| formula | space group | case | experimental value | theory | incompressibility [GPa] |
|---|---|---|---|---|---|
| rock-salt RbF | - | - | bulk modulus = 27 GPa (rocksalt, adiabatic) | GGA-PBEsol | 29 |
| tetragonal ZrSiS | P4/nmm, no. 129 | - | bulk modulus = 141 GPa (tetragonal PbFCl-type, high-pressure synchrotron XRD) | GGA-PBEsol | 141 |
| C15 TaV2 | Fd-3m | - | bulk modulus = 200 GPa (C15, at low temperatures) | r2SCAN+D4 | 211 |
| delta-WC | - | - | bulk modulus = 384 GPa (multi-anvil XRD equation of state) | rVV10 | 369 |
| fcc Pb | - | - | bulk modulus = 43 GPa (300 K) | PET-MAD, Reuss's bound at 300 K, on a structure that the potential relaxed and DFT didn't | 42 |
| orthorhombic ZnSO4·7H2O | P2_12_12_1, no. 19 | - | - | optB86b-vdW | 29 |
| hP12-WB2 | P63/mmc | - | bulk modulus = 349 GPa (powder, ultrasonic) | vdW-DF3-opt2 | 328 |
| hcp Dy | - | - | bulk modulus = 38.4 GPa | revPBE | 39 |
| alpha-BeH2 | Ibam | - | - | rVV10 | 26 |
| tetragonal Ni2YB2C | I4/mmm, no. 139 | - | bulk modulus = 201.6 GPa (single crystal, 77 K, from ultrasonic single-crystal elastic constants) | optB86b-vdW | 191 |
| hcp Ti | - | - | bulk modulus = 106.4 GPa (polycrystal, 293 K, resonant ultrasound spectroscopy) | HSE | 127 |
| CoFe2O4 | Imma | - | CoFe2O4 (Fd-3m): bulk modulus = 185.7 GPa (single crystal, from measured single-crystal elastic constants) | B3LYP | 183 |
| Mo2Zr Laves phase | - | - | bulk modulus = 200.4 GPa (C15 Laves, polycrystal, sample with 5% Mo, corrected for porosity, ultrasonic pulse-echo) | vdW-DF3-opt2 | 198 |
| cubic ScF3 | Pm-3m, no. 221 | - | bulk modulus = 61 GPa (290 K, neutron powder diffraction) | r2SCAN+D3 | 100 |
| rhombohedral GdFe3B4O12 | R32, no. 155 | - | - | AM05 | 164 |
| zinc-blende AlP | F-43m, no. 216 | - | bulk modulus = 95 GPa | LDA | 90 |
| chalcopyrite-type ZnGeP2 | - | - | bulk modulus = 79 GPa (energy-dispersive x-ray diffraction in a diamond anvil cell) | PBE, under hydrostatic pressure | 74 |
| cubic PtAs2 | Pa-3, no. 205 | - | bulk modulus = 220 GPa (high-pressure equation of state) | LDA | 164 |
| hübnerite (WMnO4) | - | - | bulk modulus = 131 GPa (single crystal, high-pressure single-crystal diffraction of Macavei and Schulz) | rev-vdW-DF2 | 132 |
| orthorhombic Ru3Ba4O10 | Cmce, no. 64 | - | bulk modulus = 113.3 GPa (X-ray diffraction to 5.4 GPa) | PBE+D3 | 105 |
| D024 Ni3Ti | - | - | - | OFR2 | 217 |
| kosmochlor (CrNaSi2O6) | - | - | bulk modulus = 134 GPa (with a fitted pressure derivative of 2.0, by high-pressure x-ray diffraction, on a single crystal) | rev-vdW-DF2 | 121 |
| NaI | Fm-3m | on the r2SCAN+rVV10 structure | bulk modulus = 15.1 GPa (rocksalt, 293 K) | RPA | 19 |
| cubic Sc2O3 | - | - | bulk modulus = 189 GPa (powder, equation of state) | r2SCAN+rVV10 | 186 |